First-principles data

RbPaS3 (space group I4/mcm) by HSEsol → calculated energy band gap 2.19 eV
strontium carbide (space group #205) by HSE06 hybrid DFT → calculated energy band gap 4.51 eV
LaCoC (space group P21/c) by r2SCAN meta-GGA → calculated energy band gap 0.00 eV
K₅Hg₃Sn₂Bi (space group #36) by r²SCAN+rVV10 (remark: without spin-orbit coupling) → calculated energy band gap 0.00 eV
Li₉Ca₂MgOF₁₃ (space group #139) by HSE06 hybrid DFT → calculated energy band gap 5.87 eV
BaCdInBi₂ (space group #166) by r²SCAN+rVV10 → calculated energy band gap 0.00 eV
Mg₄BeSi₅F₃₀ (space group #148) by HSE06 hybrid DFT → calculated energy band gap 10.38 eV
tellurite (tellurium dioxide) by G0W0 with spin-orbit coupling → calculated energy band gap 3.76 eV [experiment: optical gap = 3.7 eV (optical absorption)]
Na₂₁CaZr₁₂O₃₅(NO₂) (space group #8) by HSE06 hybrid DFT → calculated energy band gap 4.34 eV
Ag₂TaSbO₆ (space group #148) by HSE06 hybrid DFT → calculated energy band gap 3.62 eV
PbInTe (space group #166) by optB86b-vdW → calculated energy band gap 0.00 eV
AuCr₂SbO₄ (space group #166) by r²SCAN+U+rVV10 → calculated energy band gap 0.00 eV
In₂AlAsSe₃ (space group #8) by r²SCAN+rVV10 → calculated energy band gap 0.91 eV
CdSc₂O₄ (space group #227) by r2SCAN meta-GGA → calculated energy band gap 3.44 eV
AgBI₄ (space group #82) by HSE06 hybrid DFT → calculated energy band gap 3.83 eV
BaSr₅TiRu₃SbO₁₈ (space group #146) by HSE06 hybrid DFT → calculated energy band gap 1.47 eV
Al2SiO5 (space group Imm2) by r2SCAN meta-GGA → calculated energy band gap 5.43 eV [experiment: Al2SiO5 (Pnma): band gap = 9.1 eV (single crystal, XPS valence edge plus core-level electron energy loss onset)]
ZnBe2Si3N6 (space group Pm) by DD-RSH-CAM with spin-orbit coupling → calculated energy band gap 5.59 eV
Co₃Sn₂Si₆ (space group #12), spin-restricted by r2SCAN meta-GGA → calculated energy band gap 0.00 eV
ThCuAsSe (space group #62) by HSE06 hybrid DFT → calculated energy band gap 0.37 eV
Mg₃VO₄ (space group #166) by HSE06 hybrid DFT → calculated energy band gap 3.20 eV
LiSbSe₂ (space group #15) by r²SCAN+rVV10 → calculated energy band gap 0.00 eV
Bi4TeS5 (space group Pmc21) by r²SCAN+rVV10 → calculated energy band gap 1.30 eV
Ba₈Se₅S₂ (space group #139) by SCAN → calculated energy band gap 0.00 eV
MgV₃Si₂O₈ (space group #15) by r²SCAN+U → calculated energy band gap 2.66 eV
In4B (space group Cmmm) by r2SCAN meta-GGA → calculated energy band gap 0.00 eV
Li₂BeO₂ (space group #72) by HSE06 hybrid DFT → calculated energy band gap 7.54 eV
Ag₃ZnO₂ (space group #115) by r2SCAN meta-GGA → calculated energy band gap 0.00 eV
Cu2MnTiO6 (space group P2/m) by r²SCAN+U → calculated energy band gap 0.08 eV
BaHgGe₂O₆ (space group #2) by r2SCAN meta-GGA → calculated energy band gap 2.16 eV
La2Pa2O7 (space group Fd-3m) by HSE06 hybrid DFT → calculated energy band gap 1.04 eV
WRuIr2Pt (space group P21/m) by r2SCAN meta-GGA → calculated energy band gap 0.00 eV